ordered Ba₀.₅Sr₀.₅HfO₃ (P4/mmm, tetragonal) was studied in LAK, where its calculated bandgap energy equals 4.56 eV.
A sheet of SnPtS2Se2 (+2.4% biaxial strain in its plane) was studied in GGA-PBE, where its calculated bandgap energy equals 0.89 eV.
InGaAlP₃ (Cm, monoclinic) was studied in GGA-PBE, where its calculated bandgap energy equals 1.47 eV.
Within GLLB-SC, InBAsP (Pmn2₁, orthorhombic) ((001)-plane biaxial strain: -0.8%) is found to have a calculated bandgap energy of 0.64 eV.
Within HSE, a two-dimensional (2D) nanosheet of ordered BiAsSe₀.₅Te₂.₅ is found to have a calculated bandgap energy of 1.05 eV.
Ge₂Ga₂Te₅ (P-3m1, trigonal) ((0001)-plane biaxial strain: -2.4%) was studied in LDA, where its calculated bandgap energy equals 0.00 eV.
hexagonal close-packed rhenium (+1.5% biaxial strain in (0001), no Poisson relaxation) was studied in GGA-PBEsol, where its calculated bandgap energy equals 0.00 eV. In the lab, unstrained Re (P63/mmc) shows a band gap of 0 eV (a metal, no gap).
ordered AlAs₀.₅P₀.₅ (P3m1, trigonal) was studied in HSEsol, where its calculated bandgap energy equals 2.35 eV.